r²SCAN run on Y3AlC [Pm-3m] finished: volume = 23.3 Å³/atom
r²SCAN run on zinc antimonide ZnSb2 [#14], temperature: 300 finished: lattice thermal conductivity along c at 300 K by the Boltzmann equation in r2SCAN = 8.80 W/(m K)
r²SCAN run on Cs2TlCuVTe4 [#33] finished: formation energy = -0.73 eV/atom
r²SCAN run on TaIr intermetallic [#63] finished: bulk modulus = 272 GPa
r²SCAN run on CaOs2O6 [P42/mnm], temperature: 300, grain: 50 (remark: without scattering by spins) finished: lattice thermal conductivity in its best direction at 300 K by the Boltzmann equation in r2SCAN = 19.11 W/(m K), mean lattice thermal conductivity with one isotope of each element at 300 K by the Boltzmann equation in r2SCAN = 19.27 W/(m K), lattice thermal conductivity along a at 300 K by the Boltzmann equation in r2SCAN = 19.11 W/(m K), lattice thermal conductivity along b at 300 K by the Boltzmann equation in r2SCAN = 19.11 W/(m K), lattice thermal conductivity along c at 300 K by the Boltzmann equation in r2SCAN = 19.06 W/(m K)
r2SCAN+rVV10 run on Hg2ZrTe2 [R3m] finished: density = 8.51 g/cm³, energy above competing phases = 40 meV/atom, cohesive energy = 3.09 eV/atom, states at Fermi level = 0.37 per eV per atom
G₀W₀@r2SCAN (with r2SCAN's spin-orbit coupling added) run on ZnB2S4 [I-4] finished: computed least direct gap by G0W0 with spin-orbit coupling = 4.11 eV, computed excess of the least direct gap over the band gap by G0W0 with spin-orbit coupling = 0.00 eV
phonons alone in r2SCAN, at 300 K run on β-RhBi2 finished: mean free path of electrons at 300 K in r2SCAN = 15.1 nm
r2SCAN+rVV10 run on tin telluride SnTe3 [#123] finished: shear modulus = 14 GPa, Young's modulus = 38 GPa
an optimally tuned hybrid with spin-orbit coupling run on AgAl2SbTe2 [#119] finished: computed band gap = 1.48 eV
HSE06 run on barium tin nitride BaSnN2 [#166] finished: computed band gap = 1.78 eV
r²SCAN run on TaFeCoBe intermetallic [#216] finished: shear modulus = 133 GPa, Young's modulus = 336 GPa
time-dependent r2SCAN run on molybdenum rhenium boride MoRe3B4 [#156] finished: main peak of electron energy loss by TDDFT = 27.0 eV
r2SCAN+rVV10 run on magnesium mercury telluride Mg2HgTe3 [#9] finished: bulk modulus = 40 GPa
r2SCAN's bands fitted to HSE06's (with spin-orbit coupling) run on palladium sulfide PdS2 [#15], temperature: 600, bands: hse06, doping: 19 finished: band gap of the bands used, in HSE06 with spin-orbit coupling, negative for an overlap = 1.09 eV
Boltzmann equation in PET-MAD, on a structure that the potential relaxed and DFT didn't run on wurtzite-derived orthorhombic ZnSnN2 [#33], temperature: 300 finished: share of the lattice thermal conductivity that is tunnelling between modes at 300 K by the Boltzmann equation in a learned potential = 0.56 %, share of the heat-carrying phonons' scattering that is by four-phonon collisions at 300 K by the Boltzmann equation in a learned potential = 4.8 %, free path beyond which half of the heat is carried at 300 K by the Boltzmann equation in a learned potential = 240.8 nm, lattice thermal conductivity along a at 300 K by the Boltzmann equation in a learned potential = 46.97 W/(m K), lattice thermal conductivity along b at 300 K by the Boltzmann equation in a learned potential = 43.38 W/(m K), lattice thermal conductivity along c at 300 K by the Boltzmann equation in a learned potential = 48.36 W/(m K)
r²SCAN run on barium iron molybdenum oxide Ba3FeMo2O9 [#123] finished: bulk modulus = 166 GPa
r²SCAN run on zirconium titanium carbide ZrTi5C3 [#12] finished: magnetic moment = 0.00 μB/atom
r²SCAN run on CaGeO3 perovskite [#62], temperature: 300, grain: 20 finished: lattice thermal conductivity along c at 300 K by the Boltzmann equation in r2SCAN = 9.56 W/(m K)
r²SCAN run on Gd2Mn2Ni5Cu3 [Cmc21], (010) surface finished: work function = 3.88 eV
r²SCAN run on ordered Na1.5Li0.5BeF4 [#12] finished: magnetic moment = 0.00 μB/atom
MPB, on r2SCAN with the gap of HSE06 run on Be2Ga4Sn2SiO14 [P1] finished: shortest wavelength at which a waveguide's dispersion is anomalous = 561 nm
HSEsol run on HgAs2 [Pna21] finished: computed least direct gap = 0.92 eV, computed band gap with spin-orbit coupling = 0.91 eV, density = 7.35 g/cm³, energy above competing phases = -7 meV/atom
r²SCAN run on Ti6B2C3O2 [R-3m] finished: volume = 9.7 Å³/atom
r2SCAN+rVV10, averaged at 300 K run on olivine-type Mg2GeS4 finished: mean hole mass = 1.42 mₑ
r2SCAN+rVV10 run on indium sulfide In4S5 [#12] finished: magnetic moment = 0.00 μB/atom
r²SCAN run on aluminum tantalum oxide AlTaO4 [#109], temperature: 300 finished: lattice thermal conductivity in its best direction at 300 K by the Boltzmann equation in r2SCAN = 11.04 W/(m K), mean lattice thermal conductivity with one isotope of each element at 300 K by the Boltzmann equation in r2SCAN = 10.86 W/(m K), share of the heat-carrying phonons' scattering that is by four-phonon collisions at 300 K by the Boltzmann equation in r2SCAN = 4.5 %, free path beyond which half of the heat is carried at 300 K by the Boltzmann equation in r2SCAN = 34.1 nm, lattice thermal conductivity along a at 300 K by the Boltzmann equation in r2SCAN = 11.04 W/(m K), lattice thermal conductivity along b at 300 K by the Boltzmann equation in r2SCAN = 11.04 W/(m K) [experimental value: AlTaO4 (C2/m): thermal conductivity 3.9 W/(m K) (polycrystal, 94.5% dense, 298 K, laser flash with DSC heat capacity)]
r2SCAN+rVV10 run on PdSiS3 [#12], (1 0 0) slab finished: surface energy = 0.16 J/m2
HSE06 run on K2PrSbS4 [P21] (remark: 4f levels left out) finished: computed band gap = 1.84 eV
r2SCAN, from the Fermi surface run on GeAs [Fm-3m] finished: mean plasma frequency = 10.26 eV
r²SCAN run on ordered Ga0.25Al0.75As [#215] finished: density = 4.10 g/cm³, energy above competing phases = 3 meV/atom, cohesive energy = 3.71 eV/atom
a learned potential, harmonic, on a structure that the potential relaxed and DFT didn't run on Na9CoGe6O18 [#161] finished: lowest optical phonon at Γ (negative if imaginary) by a learned potential = 73 cm⁻¹, highest phonon at Γ without the LO shift by a learned potential = 913 cm⁻¹, lowest phonon among the waves that double the cell (negative if imaginary) by a learned potential = 62 cm⁻¹, most imaginary phonon (negative, or 0 if there is none) by a learned potential = 0 cm⁻¹, top of the phonon spectrum by a learned potential = 917 cm⁻¹, mean phonon frequency by a learned potential = 365 cm⁻¹